{"compound": "SrAg7Zn5", "space_group": "No. 5", "system": "Cd atom occupying a Zn lattice site (next to 6 Ag and 4 Zn), site fraction 1/10", "method": "r²SCAN", "density of states within about 0.4 eV of the Fermi level [states/eV per atom]": 0.328}
{"compound": "La3NPBi", "space_group": "P21/m", "system": "neutral La vacancy (5-fold site), 24-atom cell, from the pure elements", "method": "OFR2", "remark": "doubtful: it includes the strain energy of another functional's geometry", "defect formation energy [eV]": 5.17}
{"compound": "SnGeTe2", "space_group": "Fdd2", "system": "(100) surface, 19.4 Å film", "method": "LDA", "remark": "doubtful: it includes the strain energy of another functional's geometry", "surface energy [J/m²]": 0.46}
{"compound": "Co2TlSe2", "space_group": "I4/mmm", "system": "(101) surface, 7.3 Å film", "method": "LDA", "remark": "doubtful: it includes the strain energy of another functional's geometry", "surface energy [J/m²]": 0.64}
{"compound": "MnTa2S6", "space_group": "No. 12", "system": "sheet, 1L nanosheet", "method": "rVV10", "density of states within about 0.2 eV of the Fermi level [states/eV per atom]": 0.298, "spin polarisation near the Fermi level [%]": -61.31, "largest spin moment on one atom [μB]": 1.458}
{"compound": "CaZn2GaSi", "system": "(100) film, ~8 Å thick, indexed on the ordered crystal's axes, outermost Ca replaced by La", "method": "PBEsol", "remark": "doubtful", "density of states within about 0.2 eV of the Fermi level [states/eV per atom]": 0.248}
{"compound": "Co4AgAl5(110) surface", "space_group": "No. 123", "system": "6.0 Å thick film", "method": "HISS", "remark": "doubtful: it includes the strain energy of another functional's geometry", "surface energy [J/m²]": 2.33}
{"compound": "Ti4CP2N(11-20) surface", "space_group": "No. 164", "system": "4.7 Å thick film", "method": "PBEsol", "work function [eV]": 4.07}
{"compound": "Cd2V2O7", "space_group": "No. 12", "method": "HSE06", "volume [Å³ per atom]": 14.2, "observed": "Cd2V2O7 (P-1): volume 12.79 Å³/atom (296 K, diffraction)"}
{"compound": "SrGa2B2O7", "space_group": "No. 63", "system": "N atom occupying an O lattice site (site 4 of 4), 7.14% N-doped", "method": "HSE12", "calculated gap between filled and empty levels [eV]": 2.988, "net spin moment of the cell [μB]": 1, "largest spin moment on one atom [μB]": 0.495}
{"compound": "HfZrTi2Ge2", "space_group": "No. 42", "method": "PBEsol", "density of states within about 0.4 eV of the Fermi level [states/eV per atom]": 0.884, "energy of mixing from HfTiGe and ZrTiGe in the I4/mmm structure [meV/atom]": 0.539}
{"compound": "CoNi2Au3Sn6(100) surface", "space_group": "No. 12", "system": "6.3 Å thick film", "method": "r²SCAN+rVV10", "remark": "doubtful", "density of states within about 0.2 eV of the Fermi level [states/eV per atom]": 0.745}